{"compound": "SrMoAs2", "space_group": "I-42d", "method": "r2SCAN+rVV10", "net magnetic moment [μB per atom]": 0.50}
{"compound": "ZrPtY2O6", "space_group": "C2/m", "method": "r2SCAN meta-GGA", "density [g/cm³]": 6.89, "energy above competing phases [meV/atom]": 76, "cohesive energy [eV/atom]": 6.80}
{"compound": "Al7C", "space_group": "P21/c", "method": "r2SCAN meta-GGA", "density [g/cm³]": 2.78, "energy above competing phases [meV/atom]": 73, "cohesive energy [eV/atom]": 4.09, "states at Fermi level [per eV per atom]": 0.24}
{"compound": "TaTiN3", "space_group": "C2/m", "method": "r2SCAN meta-GGA", "formation energy [eV per atom]": -1.38}
{"compound": "Ti4Fe3CaO12", "space_group": "Im-3", "method": "r2SCAN+U", "remark": "the magnetic order is undecided", "largest atomic moment [μB]": 3.42, "magnetisation [T]": 0.67, "lead of parallel spins over the best other order [meV per magnetic atom]": 0.0, "experiment": "ordered moment = 3.78 μB (for Fe, 1.5 K, neutron powder diffraction)"}
{"compound": "Ga2AlAs3", "space_group": "Imm2", "system": "carriers: electrons", "method": "HSE06 with spin-orbit coupling where it matters, over all directions", "mean electron effective mass [electron masses]": 0.09}
{"compound": "Mg3Y2P4", "space_group": "P21/c", "method": "r2SCAN+rVV10", "formation energy [eV per atom]": -1.25}
{"compound": "Ga2MgGeO6", "space_group": "P-1", "method": "r2SCAN meta-GGA", "density [g/cm³]": 5.18, "energy above competing phases [meV/atom]": 5, "cohesive energy [eV/atom]": 5.05}